Ag2GeO3 in Cmc2_1
functional: MACE-MPA-0 (machine-learned potential)
remark: without LO-TO splitting
highest-frequency Γ mode without LO–TO splitting: 706 1/cm

keatite (SiO2) in P4_32_12
functional: LDA
calculated width of the largest electronic gap close to EF: 5.518 eV
calculated ε(lowest unoccupied) − ε(highest occupied): 5.518 eV
experiment: SiO2 (hexagonal, P3121): band gap 8.9 eV (direct)

intermetallic La5RuSn2 in Pbam
functional: vdW-DF3-opt2
calculated bandgap energy: 0.00 eV

intermetallic PtPdZn4, (100)-oriented film, about 8 Å thick (on the ordered crystal's own axes), with Ag for the outermost Zn
functional: PBEsol
electronic DOS in a window of about ±0.2 eV centered on the Fermi energy: 0.302 states/eV per atom

Zr6ON3 in R3
functional: MS1
remark: doubtful: it includes the strain energy of another functional's geometry
ΔEf: -1.66 eV per atom

1T-Li2NiO2(0001) surface, 9.9 Å film
functional: PBEsol+U
ionization potential: 3.05 eV

YSc3Pd8Cu4 in Immm
functional: SevenNet-l3i5 (machine-learned potential)
ΔEf: -0.68 eV per atom

HfSn4SSe9, nanosheet
functional: r²SCAN
remark: doubtful
ionization potential: 6.19 eV

AlPSe3 in R3
functional: PET-OMAD-S+D3(BJ) (machine-learned potential)
isotropic shear modulus μ (Hill approximation): 17.17 GPa
E_VRH: 45.26 GPa
c11: 89.15 GPa
c12: 54.82 GPa
c13: 16.63 GPa
c33: 51.48 GPa

indium gallium phosphide InGa2P3 in P2
functional: DD-PBE0
calculated width of the largest electronic gap close to EF: 1.782 eV
calculated ε(lowest unoccupied) − ε(highest occupied): 1.782 eV

sodium thallium bromide NaTl3Br4 in Cmmm, neutral Tl vacancy (site 1 of 2), 32-atom cell
functional: MS1
calculated width of the largest electronic gap close to EF: 2.505 eV
calculated ε(lowest unoccupied) − ε(highest occupied): 0.000 eV

potassium silver nickel bromide K2AgNiBr6 in R-3, (10-10)-oriented surface, 6.3 Å film
functional: LDA
remark: doubtful: it includes the strain energy of another functional's geometry
surface energy per unit area: 0.33 J m-2

Ta4WTiC6 in P3m1, Hf substituting for Ta (site 2 of 4), 1 in 16
functional: HSE06
electronic DOS in a window of about ±0.4 eV centered on the Fermi energy: 0.248 states/eV per atom

PtNi5 in P4/mmm
functional: optPBE-vdW
total magnetic moment per atom: 0.55 Bohr magnetons per atom

SrAg4 in I4/mmm, neutral Ag vacancy (8-fold site), 25-atom cell, Ag-rich
functional: r²SCAN+SOC
formation energy E_f: 0.42 eV

Fe4Pt3Ni5 in Pm, neutral Ni vacancy (site 3 of 3), 24-atom cell, from the pure elements
functional: r²SCAN
remark: doubtful: it includes the strain energy of another functional's geometry
formation energy E_f: 1.36 eV

molybdenum chromium nitride Mo5Cr3N8 in P3m1
functional: MS-B86bl
remark: doubtful: it includes the strain energy of another functional's geometry
ΔEf: -0.24 eV per atom

Sr4TaTi3O12 in Im-3m, neutral O vacancy (next to 1 Ta and 1 Ti), 40-atom cell
functional: r²SCAN
mean radial displacement of the defect's first coordination shell (positive outward): -0.040 Å
maximum host-atom displacement: 0.058 Å

low-temperature CrI3
functional: LDA
highest spin moment of any atom: 2.846 Bohr magnetons
magnetocrystalline anisotropy energy (MAE, easy axis positive): 0.126 meV/atom
MAE per unit volume (positive for easy-axis anisotropy): 0.587 MJ/m³
element-resolved orbital moment for the most magnetic element: 0.094 Bohr magnetons
experiment: ordered moment 3 μB (for Cr, 4 K, neutron powder diffraction); CrI3 (P3112): magnetic anisotropy constant 0.31 MJ/m³ (1.5 K, K1)

yttrium scandium indium nitride Y2Sc4InN7 in C2/m, neutral Sc vacancy (site 1 of 2), 42-atom cell
functional: PBEsol
remark: doubtful: the moment doesn't fit the electron count, so bands are partly filled on this k-mesh
total spin magnetic moment of the cell: 0.858 Bohr magnetons
highest spin moment of any atom: 0.089 Bohr magnetons

purple plague (AuAl2) in Fm-3m, Li substituting for Al, 1 in 32
functional: HSE06
remark: doubtful
electronic DOS in a window of about ±0.4 eV centered on the Fermi energy: 0.311 states/eV per atom

zirconium telluride Zr5Te4 in I4/m, Bi-for-Zr substitution (12-fold site), 1 in 15
functional: SOGGA
remark: doubtful: it includes the strain energy of another functional's geometry
ΔE_sub: 0.95 eV

InGa2AsSb2 in Imm2
functional: PBEsol
volume: 28.3 Å³/atom

Zr2TiNi in P4mm
functional: EAM (force field)
remark: doubtful: it relaxed to a cell whose proportions differ from the given one's by over 8%
incompressibility: 110 GPa

Pt4BiSb3Se4 in Cm
functional: PET-MAD-S 1.6 (machine-learned potential)
ΔEf: -0.42 eV per atom

CdMn2Br6 in P-31m, sheet, 1 layer
functional: LAK
conduction band minimum below the vacuum level: 3.55 eV

barium copper gold oxide Ba2CuAuO4 in P4/mmm, neutral Cu vacancy, 32-atom cell
functional: r²SCAN
remark: doubtful
electronic DOS in a window of about ±0.4 eV centered on the Fermi energy: 0.551 states/eV per atom
spin polarization near the Fermi level: -56.25 %
total spin magnetic moment of the cell: 3.827 Bohr magnetons

SrCu3Ge2 in P63/mmc, Li substituting for Cu (7-fold site), 1 in 18
functional: BEEF-vdW
electronic DOS in a window of about ±0.4 eV centered on the Fermi energy: 0.394 states/eV per atom

MoSi2 in Pnma, (001) surface, 16.7 Å film
functional: r²SCAN
electronic DOS in a window of about ±0.2 eV centered on the Fermi energy: 0.163 states/eV per atom

hafnium tantalum carbide Hf5Ta2C7 in P-1, neutral C vacancy (next to 5 Hf and 1 Ta), 28-atom cell, from the pure elements
functional: HSE06
remark: doubtful: it includes the strain energy of another functional's geometry
formation energy E_f: 1.38 eV

InGa7TeSe7 in P3m1, Cl substituting for Se (site 3 of 7), 1 in 21
functional: MACE-MPA-0+D3(BJ) (machine-learned potential)
ΔE_sub: -0.12 eV

zirconium selenide ZrSe2 in Pca2_1, (100)-oriented surface, 13.3 Å film
functional: LAK
ionization potential: 4.45 eV
experiment: ZrSe2 (P-3m1): ionisation energy 6.12 eV (single crystal, (001) face, photoemission)